According to DD-r²SCANH+SOC, Hg substituting for Cd in Cu2CdGeS2Se2 (space group C2) (1 in 4) has a computed maximum gap around the Fermi energy of 0.958 eV and a computed gap between the highest occupied and lowest unoccupied levels of 0.958 eV.
According to HSE06 hybrid DFT, scheelite-type O₄VY has a computed maximum gap around the Fermi energy of 4.401 eV and a computed gap between the highest occupied and lowest unoccupied levels of 4.401 eV. Measurements on O4VY (I41/amd) find an optical gap of 4.0 eV (absorption edge, approximate).
According to PBEsol+U, ilmenite-type O₃TiZn has a computed maximum gap around the Fermi energy of 3.387 eV and a computed gap between the highest occupied and lowest unoccupied levels of 3.387 eV. Experimentally, it has a band gap of 3.06 eV.
At the HISS level, a neutral Zn interstitial in Cd3ZnS4 (space group Amm2) (32-atom cell) shows a computed maximum gap around the Fermi energy of 1.361 eV and a computed gap between the highest occupied and lowest unoccupied levels of 1.161 eV.
At the HSE06 hybrid DFT level, a hafnium dopant on a niobium site (Hf_Nb) in M-GdNbO₄ (1 in 4) shows a computed maximum gap around the Fermi energy of 4.273 eV, a computed gap between the highest occupied and lowest unoccupied levels of 0.386 eV, a cell spin magnetic moment of 27 Bohr magnetons and a maximum site-projected spin moment of 6.949 Bohr magnetons. In the lab, GdNbO4 (C2/c) shows an optical gap of 4.93 eV (from a fit that allows for excitons, at an unstated temperature, by diffuse reflectance, on a powder).
At the HISS level, As₄In₇P₃ (space group R3) shows a computed maximum gap around the Fermi energy of 1.250 eV and a computed gap between the highest occupied and lowest unoccupied levels of 1.250 eV.
According to HSE06 hybrid DFT, an arsenic dopant on a copper site (As_Cu) in stannite Cu₂HgSiTe₄ (1 in 8) has a computed maximum gap around the Fermi energy of 0.484 eV and a computed gap between the highest occupied and lowest unoccupied levels of 0.000 eV.
At the LMBJ level, a neutral missing sulfur atom (V_S) in NaRhS₂ (space group R3̄m) (28-atom cell) shows a computed maximum gap around the Fermi energy of 1.165 eV and a computed gap between the highest occupied and lowest unoccupied levels of 1.165 eV.